Calculated properties

compound & symmetry & case & method & remark & result & measured \\
\hline
Hf3TiSe8 & C2/m & - & DFT (PBEsol) & - & bulk modulus B 60 GPa & - \\
Ba₂MnZn₂As₂O₂ & I4/mmm & under biaxial strain of +0.5% in the (001) plane & PET-OMat-S (machine-learned potential) & - & cell volume per atom 20.3 Å³/atom & - \\
Li₂CdSnTe₃Se & Cm & - & HISS+SOC & - & calculated minimum vertical band gap 1.652 eV & - \\
RbAgAlF₆ & C2 & - & r2SCAN+SOC & - & formation energy -2.79 eV/atom & - \\
Sr₂IBr₃ & P4̄m2 & - & r2SCAN+D3(BJ) & doubtful: it includes the strain energy of another functional's geometry & formation energy -2.49 eV/atom & - \\
HfS₂ & C2/m & - & r2SCAN meta-GGA & - & formation energy -1.77 eV/atom & - \\
CuAlTe₂ & I4̄2d & - & r2SCAN meta-GGA & - & bulk modulus B 59 GPa & - \\
In₄Bi₃SbS₁₂ & Pm & - & DFT (PBEsol) & - & CBM effective mass 0.37 m_0 & - \\
SnSe₂ & Fd3̄m & - & DFT-LDA & - & cell volume per atom 26.0 Å³/atom & SnSe2 (P-3m1): volume 25.73 Å³/atom (diffraction) \\
Y5Co4Cu & P4/mmm & on the lattice of Sc5Co4Cu & r2SCAN meta-GGA & - & ⟨dNN⟩ 2.700 Å; d_avg (Y site to first-shell neighbours) 2.789 Å & - \\
Ag₂CdGeSeTe₃ & Cm & - & SG4 & - & bulk modulus B 43 GPa & - \\
TiNbP₂ & R3m & - & DFT (PBEsol) & - & ρ(300 K) 32.1 uOhm cm & - \\
KHF₂ & R3̄m & - & HSE06 hybrid DFT & - & calculated bandgap 8.74 eV & - \\
RbCd₅ & P6/mmm & - & AM05 & - & calculated bandgap 0.00 eV & - \\
Cd₂Be₃S₂Te₃ & R3m & - & HSE06 hybrid DFT & - & calculated minimum vertical band gap 0.975 eV & - \\
BaZnH₂O₂At₂ & Cm & - & r2SCAN+rVV10 & - & CBM effective mass 0.29 m_0 & - \\
Ba₃SeTe₂ & P3̄m1 & - & MS2 & - & cell volume per atom 41.2 Å³/atom & - \\
NaAlS₂ & C2 & - & DFT (PBEsol) & without LO-TO splitting & ω_max(Γ) 518 cm^-1 & - \\
Ag3NbS2Te2 & Cmm2 & - & r2SCAN meta-GGA & - & cell volume per atom 30.1 Å³/atom & - \\
Ca2AuMg & P4/mmm & - & HSE06 hybrid DFT & - & elastic tensor component C13 29.51 GPa; elastic tensor component C33 48.54 GPa; elastic tensor component C44 26.99 GPa; Voigt-Reuss-Hill Poisson ratio ν_VRH 0.292; longitudinal sound speed in the polycrystalline material 3.497 km s⁻¹; polycrystalline transverse sound velocity 1.896 km s⁻¹ & - \\
Tl2SnTe & I-42d & - & PBEsol+D3 & - & cell volume per atom 36.8 Å³/atom & - \\
Ba2BiTaO6 & C2/m & - & HSEsol & - & calculated minimum vertical band gap 3.535 eV & Ba2BiTaO6 (R-3): band gap 3.2 eV (film, 40 nm, optical absorption) \\
HfGe₂ & Cmcm & - & PET-MAD-S 1.6 (machine-learned potential) & - & cell volume per atom 17.7 Å³/atom & volume 18.03 Å³/atom (diffraction) \\
CoZn₃ & I4/mmm & - & PET-OMat-S (machine-learned potential) & - & wavenumber of the lowest-lying optical phonon at the Brillouin zone centre (negative if imaginary) 126.4 cm^-1 & - \\